DFT results

Compound	Symmetry	Case	Theory	Volume [Å³/atom]	measured
Sn$_2$Si$_7$C	P1, no. 1	-2.4% equibiaxial strain in (001)	r2SCAN meta-GGA	19.4	-
LiGaS2	P-3m1	+1.5% biaxial strain in the (0001) plane	GGA-PBE	17.2	unstrained LiGaS2 (Pna21): volume 19.90 Å³/atom (diffraction)